Crystal & Space group & System & experimental value & Method & Lattice parameter a [Å] & Lattice parameter b [Å] & c-axis lattice parameter [Å] & Crystallographic density Dx [g/cc] & Mean NN distance [Å] & Shortest bond length from O to its first coordination sphere [Å] \\
\hline
zabuyelite (Li2CO3) & C2/c & +2.4% biaxial strain in the (001) plane & Li2CO3 (C2/c): a = 8.361, b = 4.977, c = 6.196 Å (298 K, neutron powder diffraction, on the paper's own axes); unstrained Li2CO3 (zabuyelite, C2/c): density = 2.1 g/cm³ & GGA-PBEsol & 8.556 & 5.110 & 6.066 & 2.095 & 1.505 & 1.285 \\